Relaxed structures from a DFT study of interstitial N in HfO2 (P21/c)

They can include metastable forms and reference structures, such as a clean host or a free molecule. Learned potentials proposed many of the starting structures, and made any amorphous part.

A periodic cell (Hf24NO48, atomic moments summing to 0.8 μB), relaxed in r2SCAN with forces of up to 0.25 eV/Å left:
73
Lattice="5.9776 -5.1817 -5.2301 5.9776 5.1817 -5.2301 3.3847 0 10.4407" pbc="T T T"
O 8.493 0.922 -7.079
Hf 10.251 -0.144 -6.806
O 9.351 -2.178 -6.744
Hf 7.266 -2.838 -6.289
Hf 7.283 2.365 -6.298
N 8.73 -1.327 -5.835
O 10.864 1.258 -5.338
O 6.145 -1.252 -5.066
O 11.281 -1.272 -5.102
O 6.221 3.926 -5.107
O 8.08 -3.455 -4.435
O 8.034 1.693 -4.408
Hf 9.743 2.795 -4.128
Hf 9.784 -2.37 -4.038
Hf 6.84 0.212 -3.665
Hf 11.976 0.222 -3.692
O 8.544 -0.912 -3.337
O 5.312 -3.817 -2.719
O 5.279 1.342 -2.701
O 10.395 1.326 -2.725
O 5.758 -1.321 -2.456
O 10.89 -1.339 -2.468
O 5.841 3.874 -2.51
O 7.612 -4.289 -1.806
O 7.592 0.882 -1.78
O 12.698 0.851 -1.789
O 2.36 0.692 -1.726
Hf 4.171 -0.22 -1.488
Hf 9.308 -0.209 -1.496
Hf 14.428 -0.227 -1.521
Hf 6.439 -2.783 -1.064
Hf 6.395 2.378 -1.069
O 3.05 -1.77 -0.791
O 8.144 -1.707 -0.764
O 8.119 3.467 -0.789
O 4.836 1.244 -0.073
O 9.951 1.263 -0.104
O 5.34 -1.259 0.147
O 10.46 -1.25 0.129
O 7.169 -3.454 0.833
O 7.144 1.725 0.829
O 12.247 1.77 0.801
Hf 8.892 -2.37 1.113
Hf 8.87 2.8 1.099
Hf 0.905 0.221 1.525
Hf 11.107 0.237 1.514
Hf 5.991 0.204 1.552
O 12.899 -0.73 1.688
O 2.613 -0.864 1.813
O 7.711 -0.863 1.823
O 7.697 4.31 1.816
O 9.504 -3.852 2.503
O 4.421 1.344 2.54
O 9.522 1.321 2.512
O 10.03 -1.34 2.739
O 9.996 3.818 2.721
O 4.901 -1.333 2.75
O 6.719 0.851 3.46
Hf 3.329 -0.221 3.728
Hf 8.452 -0.216 3.718
Hf 5.557 -2.802 4.144
Hf 5.567 2.369 4.185
O 7.273 -1.735 4.408
O 7.298 3.425 4.418
O 9.102 -3.928 5.122
O 3.984 1.254 5.135
O 9.099 1.26 5.128
O 4.46 -1.258 5.354
O 6.279 1.756 6.101
Hf 7.999 -2.36 6.322
Hf 8.02 2.828 6.335
Hf 5.112 0.199 6.776
O 6.851 -0.844 7.028
